{"formula": "Hf₂O₈SiSn", "sg": "I4̄m2", "case": "biaxially strained by +1% in the (100) plane", "xc": "DFT (PBE)", "strain-induced change in total energy [meV atom⁻¹]": 1.802, "⟨σ∥⟩ (tension positive) [GPa]": 2.736}
{"formula": "MgZnO2", "sg": "R-3m", "xc": "DFT (PBEsol)", "E − E(P4mm) [meV atom⁻¹]": 0.72}
{"formula": "AgHgNaTe₂", "sg": "P4̄m2", "xc": "DFT (PBEsol)", "incompressibility [GPa]": 39}
{"formula": "sodium aluminum molybdate", "sg": "P3̄m1", "case": "pressurized to 1.5 GPa", "observed": "NaAlMo2O8 (monoclinic, C2/c) at ambient pressure: optical gap 4.5 eV (ceramic, diffuse reflectance)", "xc": "HSE06@PBE", "computed minimum vertical band gap [eV]": 5.752}
{"formula": "GaIn₃Se₂Te₂", "sg": "P3m1", "case": "-1% uniaxial deformation along [11̄00]", "xc": "r²SCAN+D3(BJ)", "mean strain normal to the load axis [%]": 0.266}
{"formula": "ordered CdSe₀.₂₅Te₀.₇₅", "sg": "Cm", "xc": "Stillinger-Weber (force field)", "V/N [Å³/atom]": 32}
{"formula": "ordered GaTe₀.₅S₀.₅", "sg": "P4/mmm", "case": "pressurized to 1 GPa", "xc": "AM05", "mean density of states in a window of roughly ±0.2 eV centred on EF [states/eV per atom]": 0.315, "average electron speed at the Fermi level [10⁵ m/s]": 9.483}
{"formula": "SnS", "case": "sheet", "xc": "r2SCAN meta-GGA", "E_vac − E_VBM [eV]": 4.6}
{"formula": "ordered Ge₀.₅Si₀.₅O₂", "sg": "C222₁", "case": "+1% uniaxial deformation along [001]", "xc": "r2SCAN meta-GGA", "computed minimum vertical band gap [eV]": 4.870}
{"formula": "2H-SiC", "sg": "P63mc", "case": "-1% uniaxial strain along [11-20]", "observed": "unstrained SiC (3-layer polytype, F-43m): highest zone-centre phonon 795 cm⁻¹ (Raman)", "xc": "GFN1-xTB (tight binding)", "remark": "without LO-TO splitting", "highest optical phonon frequency at Γ [cm⁻¹]": 715}
{"formula": "YSi2NbO8", "sg": "I-4", "case": "+1.5% biaxial strain in the (100) plane", "xc": "DFT (PBEsol)", "harmonic mean of the directional hole effective masses [m_0]": 1.418, "strain-induced change in total energy [meV atom⁻¹]": 4.361, "⟨σ∥⟩ (tension positive) [GPa]": 4.889}
{"formula": "CdPb₃S₄", "sg": "Pmmm", "case": "biaxially strained by +1% in the (001) plane", "xc": "DFT (PBE)", "strain-induced change in total energy [meV atom⁻¹]": 1.411, "⟨σ∥⟩ (tension positive) [GPa]": 0.978}
{"formula": "IMgScSe₂", "sg": "I4̄m2", "xc": "PET-MAD-S 1.6+D3(BJ) (machine-learned potential)", "remark": "without LO-TO splitting", "highest optical phonon frequency at Γ [cm⁻¹]": 295}
{"formula": "SiGe5Sb8", "sg": "Pm", "xc": "r2SCAN meta-GGA", "remark": "doubtful: it includes the strain energy of another functional's geometry", "ΔHf [eV per atom]": 0.3}
{"formula": "GaIn₃SSe₃", "sg": "P3m1", "case": "biaxially strained by +1.5% in the (0001) plane", "xc": "r²SCAN+rVV10", "V/N [Å³/atom]": 28}
{"formula": "ordered GaSe₀.₅S₀.₅", "case": "nanosheet", "xc": "DFT (PBE)", "remark": "without LO-TO splitting", "highest optical phonon frequency at Γ [cm⁻¹]": 325}
{"formula": "CHf₅N₄", "sg": "R3̄m", "case": "biaxially strained by -2.4% in the (0001) plane", "xc": "WC", "mean density of states in a window of roughly ±0.2 eV centred on EF [states/eV per atom]": 0.272}
{"formula": "HfO2", "sg": "C2/m", "xc": "r2SCAN meta-GGA", "remark": "doubtful", "harmonic mean of the directional hole effective masses [m_0]": 4.343}
{"formula": "Cr₂HfN₄Zr", "sg": "Cmmm", "xc": "SCAN", "mean density of states in a window of roughly ±0.2 eV centred on EF [states/eV per atom]": 0.323, "spin polarisation in the vicinity of the Fermi level [%]": 24.03, "largest local magnetic moment (spin contribution) [μ_B]": 2.919}
{"formula": "BaCaNb2O6", "sg": "P4/mmm", "case": "+2.25% uniaxial strain along [100]", "xc": "DFT (PBEsol)", "lattice parameter c [Å]": 8.007, "mass density [g/cm^3]": 5.772, "nearest-neighbor distance averaged over all atoms [Å]": 2.169, "minimum first-shell coordination distance d_min of Ca [Å]": 2.767, "longest center-to-vertex distance in the Ca coordination polyhedron [Å]": 2.873, "mean strain normal to the load axis [%]": -0.541}
{"formula": "Mg2CdGeO4", "sg": "P4mm", "case": "on the lattice of Mg2CdSnO4", "xc": "rev-vdW-DF2", "nearest-neighbor distance averaged over all atoms [Å]": 2.059, "mean bond length between the Ge site and its 4 nearest neighbours [Å]": 2.144}
{"formula": "γ-titanium aluminide", "sg": "P4/mmm", "observed": "TiAl (phase not stated): band gap 0 eV (metallic, no gap)", "xc": "MS2", "computed band gap Eg [eV]": 0.0}
{"formula": "face-centered cubic lithium", "observed": "Li (Im-3m): plasma energy 6.4 eV (by fitting optical data)", "xc": "DFT (PBEsol)", "mean density of states in a window of roughly ±0.2 eV centred on EF [states/eV per atom]": 0.493, "average electron speed at the Fermi level [10⁵ m/s]": 7.949, "Drude plasma energy ħω_p averaged over directions [eV]": 6.704, "directionally averaged resistivity–mean free path product [10⁻¹⁶ Ω m²]": 9.279}
{"formula": "NbPSe₄", "sg": "Cmmm", "xc": "DFT (PBE)", "mass density [g/cm^3]": 5.163, "nearest-neighbor distance averaged over all atoms [Å]": 2.553, "unit-cell edge length a [Å]": 8.704, "lattice parameter b [Å]": 8.908, "lattice parameter c [Å]": 3.648, "mean bond length between the P site and its 6 nearest neighbours [Å]": 2.566}